| Formula | Space group | Case | measured | Theory | Result |
|---|---|---|---|---|---|
| Li2MoFeAs2 | P-4m2 | double counting: fixed, kelvin: 600 | - | PBEsol+DMFT at 600 K with a fixed double counting, paramagnetic | paramagnet's gap by DMFT 0.0 eV; paramagnet's largest lasting local moment along one axis by DMFT 1.8 μB; largest instantaneous local moment along one axis by DMFT 2.34 μB |
| rubidium copper trichloride | I4/mcm | double counting: following, kelvin: 600 | - | PBEsol+DMFT at 600 K, paramagnetic | paramagnet's gap by DMFT 0.0 eV; mass enhancement by DMFT 1.1; electronic heat capacity coefficient γ by DMFT, per formula unit 2.2 mJ/(mol K²); paramagnet's largest lasting local moment along one axis by DMFT 0.0 μB; largest instantaneous local moment along one axis by DMFT 0.57 μB |
| Heusler Co2TiSn | Fm-3m | double counting: fixed, kelvin: 600 | - | PBEsol+DMFT at 600 K with a fixed double counting, paramagnetic | paramagnet's gap by DMFT 0.0 eV; mass enhancement by DMFT 2.1; electronic heat capacity coefficient γ by DMFT, per formula unit 26.3 mJ/(mol K²); paramagnet's largest lasting local moment along one axis by DMFT 0.6 μB; largest instantaneous local moment along one axis by DMFT 1.59 μB |
| corundum-type titanium sesquioxide | - | double counting: following, kelvin: 600 | Ti2O3 (corundum, R-3c): band gap 0.2 eV (optical conductivity) | PBEsol+DMFT at 600 K, paramagnetic | paramagnet's gap by DMFT 0.0 eV; mass enhancement by DMFT 1.4; electronic heat capacity coefficient γ by DMFT, per formula unit 7.1 mJ/(mol K²); paramagnet's largest lasting local moment along one axis by DMFT 0.2 μB; largest instantaneous local moment along one axis by DMFT 1.33 μB |
| Co3Rh4Ga | Im-3m | double counting: fixed, kelvin: 600 | - | PBEsol+DMFT at 600 K with a fixed double counting, paramagnetic | paramagnet's gap by DMFT 0.0 eV; mass enhancement by DMFT 4.3; electronic heat capacity coefficient γ by DMFT, per formula unit 321.9 mJ/(mol K²); paramagnet's largest lasting local moment along one axis by DMFT 1.7 μB; largest instantaneous local moment along one axis by DMFT 1.97 μB |
| LaCo2Ge2 | I4/mmm | double counting: fixed, kelvin: 600 | - | PBEsol+DMFT at 600 K with a fixed double counting, paramagnetic | paramagnet's gap by DMFT 0.0 eV; mass enhancement by DMFT 1.7; electronic heat capacity coefficient γ by DMFT, per formula unit 28.9 mJ/(mol K²); paramagnet's largest lasting local moment along one axis by DMFT 0.4 μB; largest instantaneous local moment along one axis by DMFT 1.46 μB |
| Co8Ni3Cu3 | P-6m2 | - | - | PBEsol+DMFT at 600 K with a fixed double counting, paramagnetic | paramagnet's gap by DMFT 0.0 eV; mass enhancement by DMFT 2.1; electronic heat capacity coefficient γ by DMFT, per formula unit 170.2 mJ/(mol K²); largest instantaneous local moment along one axis by DMFT 1.62 μB; paramagnet's largest lasting local moment along one axis by DMFT 0.8 μB |
| scacchite (MnCl2) | R-3m | u: 5.8, double counting: following, kelvin: 600 | - | PBEsol+DMFT at 600 K with U = 5.8 eV, paramagnetic | paramagnet's gap by DMFT 5.2 eV; paramagnet's largest lasting local moment along one axis by DMFT 4.9 μB; largest instantaneous local moment along one axis by DMFT 4.88 μB |
| MnCoAs | F-43m | double counting: fixed, kelvin: 600 | - | PBEsol+DMFT at 600 K with a fixed double counting, paramagnetic | paramagnet's gap by DMFT 0.0 eV; paramagnet's largest lasting local moment along one axis by DMFT 3.3 μB; largest instantaneous local moment along one axis by DMFT 3.52 μB |
| Sr2Ag(PO4)2 | C2/m | double counting: following, kelvin: 600 | - | PBEsol+DMFT at 600 K, paramagnetic | paramagnet's gap by DMFT 1.9 eV; paramagnet's largest lasting local moment along one axis by DMFT 0.7 μB; largest instantaneous local moment along one axis by DMFT 0.87 μB |
| LuVGe | I4/mmm | double counting: fixed, kelvin: 600 | - | PBEsol+DMFT at 600 K with a fixed double counting, paramagnetic | paramagnet's gap by DMFT 0.0 eV; mass enhancement by DMFT 1.8; electronic heat capacity coefficient γ by DMFT, per formula unit 18.1 mJ/(mol K²); paramagnet's largest lasting local moment along one axis by DMFT 1.1 μB; largest instantaneous local moment along one axis by DMFT 2.19 μB |
| paramontroseite VO2 | Pnma | double counting: following, kelvin: 300 | VO2 (monoclinic): band gap 0.7 eV (semiconducting phase below 67 C) | PBEsol+DMFT at 300 K, paramagnetic | paramagnet's gap by DMFT 0.0 eV; mass enhancement by DMFT 2.4; electronic heat capacity coefficient γ by DMFT, per formula unit 31.4 mJ/(mol K²); paramagnet's largest lasting local moment along one axis by DMFT 0.6 μB; largest instantaneous local moment along one axis by DMFT 1.59 μB |